Te4O9 (R-3), I substituting for Te (6-fold site), 1 in 8 by HSE06+D3(BJ) → calculated max. energy gap near E_F 1.238 eV, calculated HOMO-LUMO energy gap ΔE_HL 0.732 eV, total spin moment m_s of the cell 1 μB, maximum spin magnetic moment on a single atom 0.175 μB
ordered Mg₀.₅Cd₀.₂₅Hg₀.₂₅Te (#82), point defect As_Te, 1 in 16 by DFT-r2SCAN → calculated max. energy gap near E_F 1.516 eV, calculated HOMO-LUMO energy gap ΔE_HL 0.000 eV
Al₃As₂In₃P₄ (#156), neutral point defect Va_P (site 2 of 4), 36-atom cell by DD-PBE0 (remark: doubtful: a hybrid seldom loses a moment, so this one has probably kept a false state from its start) → calculated max. energy gap near E_F 0.504 eV, calculated HOMO-LUMO energy gap ΔE_HL 0.000 eV, total spin moment m_s of the cell 0.000 μB, maximum spin magnetic moment on a single atom 0.000 μB
KGa₃ intermetallic (#22), point defect Sn_Ga (4-fold site), 1 in 18 by r2SCAN+rVV10 → calculated max. energy gap near E_F 0.316 eV, calculated HOMO-LUMO energy gap ΔE_HL 0.000 eV
ZrSe₃ (zirconium selenide) (#11), point defect Ru_Zr, 1 in 8 by DFT-HSE06 → calculated max. energy gap near E_F 1.073 eV, calculated HOMO-LUMO energy gap ΔE_HL 1.073 eV; vs expt.: undoped ZrSe3 (ZrSe3 type, P21/m): optical gap = 1.25 eV
RuAl₂ intermetallic (#139), point defect Hg_Al, 10% Hg by DFT-HSE06 → calculated max. energy gap near E_F 0.291 eV, calculated HOMO-LUMO energy gap ΔE_HL 0.000 eV; vs expt.: undoped RuAl2 (Fddd): band gap = 0.3 eV (polycrystal, 95% dense, Arrhenius fit of resistivity above 500 K)
Cd₂PbSTe₂ (#156) by DFT (LDA) → calculated max. energy gap near E_F 0.620 eV, calculated HOMO-LUMO energy gap ΔE_HL 0.620 eV
Ti₂PtNiGe₂ (titanium platinum nickel germanide) (#115), point defect Si_Ge, 1 in 8 by DFT-HSE06 → calculated max. energy gap near E_F 0.631 eV, calculated HOMO-LUMO energy gap ΔE_HL 0.631 eV
BaAs2O6 (C2/c), Ge substituting for As (6-fold site), 1 in 8 by DFT-r2SCAN → calculated max. energy gap near E_F 3.939 eV, calculated HOMO-LUMO energy gap ΔE_HL 0.000 eV
MgV₂ZrO₆ (magnesium vanadium zirconium oxide) (#146) by DFT-r2SCAN → calculated max. energy gap near E_F 0.280 eV, calculated HOMO-LUMO energy gap ΔE_HL 0.000 eV
PbO₂ (lead oxide) (#58), point defect S_O, 1 in 16 by M08-HX → calculated max. energy gap near E_F 2.443 eV, calculated HOMO-LUMO energy gap ΔE_HL 2.443 eV; vs expt.: undoped PbO2 (β, P42/mnm): optical gap = 1.7 eV
BiTaO₄ (bismuth tantalum oxide) (#2), point defect Ni_Bi (site 2 of 2), 25% Ni by DFT-HSE06 → calculated max. energy gap near E_F 2.458 eV, calculated HOMO-LUMO energy gap ΔE_HL 2.458 eV, total spin moment m_s of the cell 1 μB, maximum spin magnetic moment on a single atom 0.902 μB; vs expt.: undoped BiTaO4 (P-1): band gap = 2.77 eV (powder, UV-visible diffuse reflectance)
AsO₈VY₂ (#119), neutral point defect Oᵢ, 36-atom cell by BEEF-vdW → calculated max. energy gap near E_F 2.789 eV, calculated HOMO-LUMO energy gap ΔE_HL 2.789 eV
ordered Cd₀.₇₅Zn₀.₂₅Se (#6), point defect Sb_Cd (site 1 of 3), 1 in 12 by DFT-HSE06 → calculated max. energy gap near E_F 1.526 eV, calculated HOMO-LUMO energy gap ΔE_HL 0.000 eV
Cd₇S₆Se (#160) by DFT-r2SCAN → calculated max. energy gap near E_F 1.180 eV, calculated HOMO-LUMO energy gap ΔE_HL 1.180 eV
BeZn4S5 (I-4m2), B substituting for Zn (site 2 of 2), 1 in 20 by DFT-r2SCAN → calculated max. energy gap near E_F 3.056 eV, calculated HOMO-LUMO energy gap ΔE_HL 0.000 eV